zinc sulphide [P3m1], -2% biaxial strain in the (0001) plane by PBEsol -> volume 18.7 Å³/atom; vs observed: unstrained ZnS (P63mc): volume = 19.81 Å³/atom (diffraction)
manganochromite (manganese chromite) by rigid-ion Morse (force field) -> volume 11.0 Å³/atom; vs observed: volume = 10.72 Å³/atom (diffraction)
Al3Ag [Pm-3m] by MACE-MPA-0 (machine-learned potential) -> volume 16.7 Å³/atom
NbVS4 [Cmmm], at 4 GPa by LDA -> volume 17.4 Å³/atom
TiPbN2 [R-3m] by SevenNet-l3i5 (machine-learned potential) -> volume 13.4 Å³/atom
CuAu-ordered In0.5Ga0.5P by LAK -> volume 23.7 Å³/atom
Ni9Pt2Pd [Cmmm] by EAM (force field) -> volume 11.6 Å³/atom
dipotassium monofluorophosphate [Pnma], +1.2% uniaxial strain along [100] by PET-OMat-S (machine-learned potential) -> volume 17.4 Å³/atom; vs observed: unstrained K2PO3F (Pnma): volume = 16.29 Å³/atom (diffraction)